Calculated properties

crystal & space group & case & theory & remark & result & experiment \\
\hline
tetragonal Fe₅Al₄(210) & I4/mmm & - & r²SCAN & - & E_surf 1.97 J/m^2 & - \\
monoclinic ordered CuAlTe₁.₅Se₀.₅ & C2 & - & HSE & - & computed band gap E_g 2.03 eV & - \\
BaCu2Al3 & Cmcm & - & r²SCAN+rVV10, harmonic & - & lowest zone-centre optical mode frequency calculated with r2SCAN (negative if imaginary) 91 cm-1; highest zone-centre mode frequency from r²SCAN, neglecting LO–TO splitting 358 cm-1; minimum r2SCAN phonon frequency at cell-doubling zone-boundary points (negative if imaginary) 61 cm-1; largest-magnitude imaginary frequency in the r2SCAN phonon spectrum (shown as negative, 0 if none) 0 cm-1; maximum phonon wavenumber at the r2SCAN level 358 cm-1; average phonon frequency (r2SCAN) 195 cm-1 & - \\
monoclinic AlWO₄ & C2/m & - & r²SCAN+U & - & volume 9.9 Å3/atom & volume 9.78 Å³/atom (diffraction) \\
monoclinic Y₂IrGe₂ & C2/m & - & r²SCAN & - & bulk modulus B_0 106 GPa & - \\
rhombohedral ZnAlSbTe & R3m & element: Al & the Bethe-Salpeter equation for an X-ray absorption spectrum (on r²SCAN's bands) & - & BSE-calculated cross-section σ at the first peak of the aluminum K-edge NEXAFS spectrum 0.43 Mb & - \\
WMo7(P2O7)8 & P-1 & - & r²SCAN+U & - & mass density 3.58 g cm⁻³; decomposition energy ΔE_d (compound minus competing phases) 8 meV/atom & - \\
orthorhombic Hf₃AlN(010) & Cmcm & - & r²SCAN+rVV10 & - & work function φ 4.81 eV & - \\
Gd15YCu16O48 & R3 & - & HSE & - & E_f -1.94 eV atom⁻¹ & - \\
monoclinic Pd₅Pt₅In₂ & C2/m & - & r²SCAN & - & bulk modulus B_0 202 GPa & - \\
tetragonal ordered Ta₀.₆Nb₀.₄(001) & I4/mmm & - & r²SCAN+rVV10 & - & E_surf 2.84 J/m^2 & - \\
orthorhombic Sc₂MgHf & Pmmn & - & r²SCAN & - & E_f 0.10 eV atom⁻¹ & - \\
high-temperature barium metasilicate & - & - & HSE06 with spin-orbit coupling where it matters, at 300 K & - & n-type DOS effective mass m_d* at the HSE06 level 0.44 m0 & - \\
monoclinic bismuth disulfide (BiS₂) & C2/m & (20-3) face & r²SCAN+rVV10 & may be polar & E_surf 0.56 J/m^2 & - \\
orthorhombic CoRu & Pmma & isolated Al solute atom & r²SCAN & - & dissolution energy of aluminum -1.10 eV; ΔH_sol(Al) at saturation 0.32 eV; Al-induced volume change per dopant atom 0.0 Å³ & - \\
orthorhombic Hf₂ZrSb(010) & Cmcm & - & r²SCAN & - & work function φ 3.22 eV & - \\